DFT results

With DFT-r2SCAN, we obtain for the (10-17) surface of AgPdAl2O4 (space group R-3m) an E_vac − EF of 5.07 eV.
With r2SCAN+rVV10, we obtain for the (107) facet of YBr2 (space group I4/mmm, #139) an E_vac − EF of 3.40 eV.
Calculations on the (20-21) facet of hcp Co with DFT-r2SCAN yield an E_vac − EF of 4.70 eV. In experiments on Co (P63/mmc), the work function is 5 eV (UPS).
With DFT-r2SCAN, we obtain for the (10-1) facet of Mg5Hf9N14 (space group C2/m, #12) an E_vac − EF of 2.05 eV.
Calculations on the (111) facet of WRuP (space group Pnma, #62) with DFT-r2SCAN yield an E_vac − EF of 4.53 eV.
With DFT-r2SCAN, we obtain for the (011) facet of MoSi2 (space group Cccm, #66) an E_vac − EF of 5.04 eV. In experiments on MoSi2 (I4/mmm), the work function is 4.5 eV.
With DFT-r2SCAN, we obtain for the (110) facet of BaSrMgIrO6 (space group F-43m, #216) an E_vac − EF of 4.93 eV.
Calculations on the (10-12) facet of Lu5Ir3 (space group P6_3/mcm, #193) with DFT-r2SCAN yield an E_vac − EF of 3.35 eV.
With DFT-r2SCAN, we obtain for the (112) surface of Ce3MnC3 (space group Cmcm) an E_vac − EF of 2.39 eV.
With DFT-r2SCAN, we obtain for the (10-12) facet of LaPdAs (space group P6_3/mmc, #194) an E_vac − EF of 3.31 eV.
Calculations on the (02-21) facet of OsSi7 (space group R-3, #148) with DFT-r2SCAN yield an E_vac − EF of 4.54 eV.
Calculations on the (213) facet of ScMgAl2 (space group I4/mmm, #139) with r2SCAN+rVV10 yield an E_vac − EF of 3.76 eV.
Calculations on the (10-11) facet of anti-NiAs-type NbN with DFT-r2SCAN yield an E_vac − EF of 3.72 eV. When NbN (phase not stated) is measured, the work function is 3.92 eV.
Calculations on the (112) facet of LuZrHgTl5 (space group P4/mmm, #123) with DFT-r2SCAN yield an E_vac − EF of 3.88 eV.
With DFT-PBEsol, we obtain for the (112) facet of WPtP (space group Pnma, #62) an E_vac − EF of 5.03 eV.
With DFT-r2SCAN, we obtain for the (10-13) facet of PtTl (space group P6/mmm, #191) an E_vac − EF of 4.24 eV.
With DFT-PBEsol, we obtain for the (151) facet of HfTi2Nb3 (space group Cmmm, #65) an E_vac − EF of 4.09 eV.
Calculations on the (11-22) facet of hexagonal NbSi2 with DFT-r2SCAN yield an E_vac − EF of 4.48 eV. As measured, NbSi2 (P6222) has a work function of 4.19 eV (298 K).
With DFT-PBEsol, we obtain for the (111) facet of ScTi2Ru3 (space group P4/mmm, #123) an E_vac − EF of 4.06 eV.
Calculations on the (0001) facet of Sc2SiBSe (space group P6_3/mmc, #194) with DFT-r2SCAN yield an E_vac − EF of 5.14 eV.
Calculations on the (010) surface of CsPrCuTe3 (space group Cmcm) with r2SCAN+rVV10 yield an E_vac − EF of 2.87 eV.
With DFT-PBEsol, we obtain for the (101) facet of Zr2N (space group P4_2/mnm, #136) an E_vac − EF of 3.10 eV.
Calculations on the (10-1) facet of Ti3CN (space group C2/m, #12) with DFT-r2SCAN yield an E_vac − EF of 3.65 eV.
With DFT-PBEsol, we obtain for the (211) facet of LuGa3 (space group Pm-3m, #221) an E_vac − EF of 3.93 eV.